Computed values

HSE06 predicts that Bi1 Cs4 Cu2 P1 (Amm2, no. 38) has a calculated direct band gap of 1.553 eV and a median ħω of optical transitions of 3.965 eV.

GFN1-xTB (tight binding) gives Nb (Im-3m) (-2% uniaxial strain along [001]) a V/N of 19.0 A^3/atom. Measurements on unstrained Nb (Im-3m) find a volume of 18.07 Å³/atom (diffraction).

MS2 gives an atomically thin sheet of Ge1 Se1 Te1 (in-plane strain: +1%, biaxial) a near-Fermi-level density of states (DOS, window half-width ≈ 0.2 eV) of 0.456 states/eV per atom, a strain energy Es of 1.467 meV per atom and an avg. in-plane σ2D (tension > 0) of 0.825 N/m.

LDA gives Ba1 Na1 Sb1 Zn1 (F-43m, no. 216) (remark: doubtful) a directionally averaged hole effective mass (harmonic mean) of 1.368 m_e.

r2SCAN gives In4 Mn4 Nb3 Ta5 (I4mm, no. 107) (P = 2.5 GPa) an optical reflectivity at a wavelength of 589 nm of 58.27 %, a n(589 nm) of 4.425, an extinction coefficient κ (λ = 589 nm) of 3.603, a n(193 nm) of 1.377 and an extinction coefficient κ (λ = 193 nm) of 2.770.

r²SCAN+D3(BJ) gives CO2 (R-3m) an elastic stiffness c13 of 0.59 GPa, an elastic stiffness c33 of 26.15 GPa, an elastic stiffness c44 of 3.40 GPa and a polycrystalline Poisson's ratio ν (Hill average) of 0.252. Measurements on CO2 (Pa-3) find a Poisson's ratio of 0.26 (80 K).

PET-OMat-S (machine-learned potential) predicts that iron diboride (P6/mmm, no. 191) has an elastic stiffness c44 of 66.14 GPa, a polycrystalline Poisson's ratio ν (Hill average) of 0.282, a longitudinal wave velocity of the polycrystalline aggregate of 7.538 km s⁻¹, a S-wave velocity of the polycrystalline material of 4.155 km s⁻¹ and a Debye temperature (elastic) of 711.1 K.

PBEsol predicts that CoPtIr2Ge2Si6 (Pm) has a V/N of 15.2 A^3/atom.

r2SCAN predicts that epsilon-triiron nitride (udud magnetic order) (remark: doubtful) has an energy relative to the FM-initialized state of 165.8 meV per Fe atom.

r²SCAN+rVV10 gives C5 Fe1 O5 (C2/c, no. 15) (P = 6 GPa) (remark: doubtful) a directionally averaged hole effective mass (harmonic mean) of 3.289 m_e.

PBEsol gives TiRh3B (Pm-3m) an E_f of -0.53 eV/atom.

HSE06 gives Ca1 F6 Os1 (R-3m, no. 166) a V/N of 12.8 A^3/atom.